First-principles data

Within r²SCAN, ErNb4C5 (space group I4/m) is found to have a heat of formation of -0.61 eV per atom.
Within r²SCAN, Ca2LaGeN (space group P4/mmm) is found to have a heat of formation of -1.08 eV per atom.
Pb2TiO4 (lead titanium oxide) (space group Imm2) was studied in r²SCAN, where its heat of formation equals -2.11 eV per atom.
CsLi2AcF6 (cesium lithium actinium fluoride) (space group Fm-3m) was studied in r²SCAN, where its heat of formation equals -3.54 eV per atom.
Within r²SCAN, intermetallic WOs (space group Pmma) (no spin) is found to have a heat of formation of 0.12 eV per atom.
Within r²SCAN, Pr4Sc5Rh7O24 (praseodymium scandium rhodium oxide) (space group P21/c) is found to have a heat of formation of -2.49 eV per atom.
Within PBEsol, CsCo2Se2 (cesium cobalt selenide) (space group I4/mmm) is found to have a heat of formation of -0.51 eV per atom.
Rb2KCoF6 (space group Fm-3m) was studied in r²SCAN, where its heat of formation equals -2.77 eV per atom.
Within r²SCAN, half-Heusler LiMgSb is found to have a heat of formation of -0.70 eV per atom.
ScTa2NSe5 (space group P-1) was studied in r2SCAN+rVV10, where its heat of formation equals -1.10 eV per atom.
In experiments on MgTi2O5 (Cmcm), the formation enthalpy is -2509 kJ/mol (298 K, NIST-JANAF thermochemical tables). Within r²SCAN, karrooite (MgTi2O5) (space group Cmcm) is found to have a heat of formation of -3.27 eV per atom.
CsYHg2Cd2 (space group P-3m1) was studied in r²SCAN, where its heat of formation equals -0.32 eV per atom.
In the lab, AlCl3 (C2/m) shows a formation enthalpy of -704.3 kJ/mol (298.15 K, evaluated thermochemical table). Within r2SCAN+rVV10, AlCl3 (aluminum chloride) (space group C2/m) is found to have a heat of formation of -1.85 eV per atom.
Within r²SCAN, PtZnSi (platinum zinc silicide) (space group Pnma) is found to have a heat of formation of -0.44 eV per atom.
Within r²SCAN, LiTaB4 (lithium tantalum boride) (space group P6/mmm) is found to have a heat of formation of -0.54 eV per atom.
Within r²SCAN, Na18PdO8 (sodium palladium oxide) (space group P-31m) is found to have a heat of formation of -1.15 eV per atom.
intermetallic Ti2Be3Zn (space group R-3m) was studied in PBEsol, where its heat of formation equals -0.18 eV per atom.
Zn(SeCN)2 (zinc selenocyanate) (space group P41212) was studied in r²SCAN, where its heat of formation equals 0.12 eV per atom.
When LaF3 (P-3c1) is measured, the formation enthalpy is -1732 kJ/mol. LaF3 (space group R-3c) was studied in r2SCAN+rVV10, where its heat of formation equals -4.42 eV per atom.
Within r2SCAN+rVV10, K2MoO3Se (space group C2/m) is found to have a heat of formation of -1.96 eV per atom.
Within PBEsol, intermetallic Ca2Mg2Cd (space group I4/mmm) is found to have a heat of formation of -0.19 eV per atom.
PtGaSi (platinum gallium silicide) (space group F-43m) was studied in r²SCAN, where its heat of formation equals -0.54 eV per atom.
Within r²SCAN, simple cubic bismuth is found to have a heat of formation of 0.07 eV per atom.
Ca2Nb3O6I (space group P-3c1) was studied in r²SCAN, where its heat of formation equals -2.70 eV per atom.